Crystal & Space group & Case & experiment & Theory & Remark & Ionisation energy [eV] \\
\hline
ZrHf2S6 & - & sheet & - & optB88-vdW & - & 6.80 \\
WMo3O12 & Amm2 & sheet, 2 layers & - & rev-vdW-DF2 & doubtful: the smearing may have much effect on the result & 8.20 \\
cinnabar-type HgTe & - & (10$\bar{1}$0) surface, film 9.6 angstroms in thickness & HgTe (F-43m): ionisation energy 5.5 eV (photoelectric threshold) & GGA-PBE & - & 4.77 \\
ZrSSe & - & 2D form & - & DFT-LDA & - & 6.17 \\
BiSeI & Pnma, No. 62 & (010) surface, film 6.3 angstroms in thickness & BiSeI (Pnma): ionisation energy 6.3 eV (approximate, BiOI contamination on sample surface) & HSE06 hybrid DFT & - & 5.89 \\
ordered Sn$_{0.5}$Ge$_{0.5}$BrI & P2/m, No. 10 & 2D form, 1L nanosheet & - & r²SCAN+rVV10 & - & 5.97 \\
t-HfO$_2$ & - & (100) surface, film 8.9 angstroms in thickness & - & GGA-PBEsol & - & 5.14 \\
HfZrO4 & Pmmn & (100) surface, 7.1 Å film & - & GGA-PBE & - & 5.78 \\
SrCl$_2$ & Pnnm, No. 58 & (010) surface, film 16.6 angstroms in thickness & - & r²SCAN+D3(BJ) & - & 7.88 \\
Ga3PAs2 & Pmn21 & (100) surface, 5.9 Å film & - & WC & - & 5.15 \\
SnTe & R-3m & sheet, 3 layers & - & rev-vdW-DF2 & - & 4.43 \\
LiOH & P4/nmm, No. 129 & 2D form, layer count 4 & - & r²SCAN+D3(BJ) & - & 5.22 \\
MgZnO2 & - & (010) film, about 11 Å thick ({10-10} on the underlying hexagonal axes) & - & optB88-vdW & - & 5.48 \\
Al$_3$PAs$_2$ & Imm2, No. 44 & (010) surface, film 18.0 angstroms in thickness & - & PW91 & - & 5.49 \\
GaSe & P$\bar{6}$m2, No. 187 & 2D form, layer count 4 & GaSe (P-6m2): ionisation energy 5.4 eV (ultraviolet photoemission in ultrahigh vacuum) & PBE+D3(BJ) & - & 5.17 \\
BiIr2NbS8 & - & neutral S vacancy (site 5 of 8) in a sheet, 36-atom cell & - & PBE0 & doubtful & 6.59 \\
InSb-I & - & (110) surface, film 9.2 angstroms in thickness & ionisation energy 4.84 eV (single crystal, (110) face, 1x1 surface) & LAK & - & 4.74 \\
Ga$_3$NO$_3$ & P6$_3$/m, No. 176 & (0001) surface, film 6.2 angstroms in thickness & - & HSE06@PBE & - & 7.29 \\
HgZn5Te6 & Cm & (010) surface, 6.5 Å film & - & HSE06@PBE & - & 5.62 \\
ordered Mg$_{0.5}$Zn$_{0.5}$S & R3m, No. 160 & (11$\bar{2}$0) surface, film 3.9 angstroms in thickness & - & GGA-PBEsol & - & 6.40 \\
SnHgCO & R3m, No. 160 & (11$\bar{2}$0) surface, film 14.5 angstroms in thickness & - & r2SCAN meta-GGA & - & 5.47 \\
Pb3 S1 Se1 Te1 & No. 156 & (11-20) facet, thickness t = 4.4 Å & - & r2SCAN meta-GGA & - & 5.04 \\
diamond (C) & - & (110) surface, slab thickness 5.0 Å, H-passivated & - & DFT-LDA & - & 3.84 \\
ordered Ga$_{0.5}$Al$_{0.5}$P & R3m, No. 160 & (11$\bar{2}$0) surface, film 7.8 angstroms in thickness & - & RPBE & - & 5.43 \\
HgCdSe2 & - & (11-20) film, about 9 Å thick & - & GGA-PBEsol & - & 5.69 \\
As$_2$Se$_2$S & - & 2D form & - & GGA-PBEsol & - & 5.32 \\
MoSSe & P6$_3$mc, No. 186 & 2D form, layer count 3 & - & DFT-LDA & doubtful & 3.84 \\
gamma-AlLiO$_2$ & - & (001) surface, film 7.8 angstroms in thickness & - & HSE06 hybrid DFT & - & 7.49 \\
TiSiO$_4$ & Cmmm, No. 65 & (100) surface, film 6.3 angstroms in thickness & - & GGA-PBEsol & - & 7.85 \\
ordered Mo$_{0.5}$W$_{0.5}$S$_2$ & - & neutral S vacancy (next to 1 Mo and 2 W) in a sheet, calculated in a cell of 36 atoms & - & GGA-PBEsol & - & 5.85 \\
Sn$_2$GeS$_2$Se$_4$ & Cm, No. 8 & 2D form, layer count 2 & - & DFT-LDA & doubtful & 5.70 \\
ZnMg$_2$Cl$_6$ & - & 2D form & - & HSE06@PBE & - & 9.04 \\